Computed values

Within HSEsol, Ti2In (No. 63) (-2.25% biaxial strain in the (001) plane, other dimensions held) is found to have a calculated band-gap energy of 0.00 eV. BaSr2Mg (No. 99) was studied in PET-OMAD-S (machine-learned potential), where its ΔE_f equals -0.02 eV/atom. CaBi2HfO6 (No. 146) was studied in HSE, where its mean atomic volume equals 15.3 Å³/atom. Within WC, KN3 (R-3m) (remark: without LO-TO splitting) is found to have a highest phonon wavenumber at q = 0 (without LO–TO splitting) of 2089 cm⁻¹. In the lab, KN3 (I4/mcm) shows a highest zone-centre phonon of 2030 cm⁻¹ (powder, IR spectroscopy). Within MACE-MPA-0 (machine-learned potential), In5P2As3 (No. 119) is found to have a mean atomic volume of 28.4 Å³/atom. ZrSn2O6 (No. 162) was studied in DFT-LDA, where its ΔE_f equals -2.55 eV/atom. CdZn3SeTe3 (No. 160) was studied in BEEF-vdW, where its ΔE_f equals -0.52 eV/atom. Within DFT-LDA, K2PbSe2O8 (No. 166) is found to have a ΔE_f of -1.32 eV/atom. InGaPAs (No. 25) was studied in GGA-PBEsol, where its ΔE_f equals -0.25 eV/atom. Within rMS-RPBEl, Ti2Pt (I4/mmm) is found to have a mean atomic volume of 15.9 Å³/atom. Within r²SCAN, SrLaCu (No. 63) is found to have a mean atomic volume of 35.0 Å³/atom. Within GGA-PBEsol, BaCa3MgTe5 (No. 8) (remark: without LO-TO splitting) is found to have a highest phonon wavenumber at q = 0 (without LO–TO splitting) of 205 cm⁻¹. Within optPBE-vdW, La2Al2TeSe3 (Pm) is found to have a mean atomic volume of 26.5 Å³/atom. NaLiZnSnSe4 (No. 7) was studied in PET-OMat-S (machine-learned potential), where its mean atomic volume equals 28.0 Å³/atom. Ag2ZnSnS3Se (Cm) was studied in LAK, where its mean atomic volume equals 25.0 Å³/atom. Within r²SCAN, Ag3Al (No. 194) is found to have a lattice constant a of 5.755 angstrom, a lattice constant c of 4.643 angstrom, a D_calc of 8.743 g/cc and an average distance from each atom to its closest neighbor of 2.839 angstrom. Experimentally, Ag3Al (Mn type (cP20), P4332) has a density of 8.7 g/cm³.